Sb2TiFeO6 (Pmm2) was studied in LAK (remark: not the ground state), where its net spin moment equals 0.4 μB per atom.
Within PBE, Sr2IrNiO6 (I4/m) (at 12 GPa) is found to have a net spin moment of 0.5 μB per atom.
Within LDA, CoMn2SnO6 (R3) is found to have a net spin moment of 0.9 μB per atom.
Within r2SCAN, CsRbCr2F10 (P21) is found to have a net spin moment of 0.3 μB per atom.
Within r2SCAN, Ba2TiMnO6 (P4/mmm) (remark: not the ground state) is found to have a net spin moment of 0.3 μB per atom.
Within PBEsol, Fe7Pd (Cmmm) (+2% [100] uniaxial strain) is found to have a net spin moment of 2.2 μB per atom.
Within RPBE, Sr2HfRuO6 (I4/m) (+2.4% strain along the [100] axis, no transverse cell relaxation) is found to have a net spin moment of 0.2 μB per atom.
L10 FePt (P4/mmm) (+0.8% (001) biaxial strain) was studied in LDA, where its net spin moment equals 1.6 μB per atom. Experiment gives unstrained FePt (P4/mmm) a net moment of 1.7 μB/atom.
Within WC, Fe2Co2PdNi3 (Pmm2) is found to have a net spin moment of 1.4 μB per atom.
Sr2ZrRuO6 (C2/m) (-1.5% [100] uniaxial strain) was studied in PBEsol, where its net spin moment equals 0.2 μB per atom.
Within PBE+U, FeZnGeO4 (Pnma) is found to have a net spin moment of 0.0 μB per atom.
Within AM05, MnS2 (Pnnm) (+1.5% [100] uniaxial strain) is found to have a net spin moment of 0.0 μB per atom.